1. GaN [P6_3/mmc]: GW (G0W0@PBE) theoretical Eg^dir 2.671 eV [measured: GaN (wurtzite, P63mc): band gap = 3.4 eV (optical)]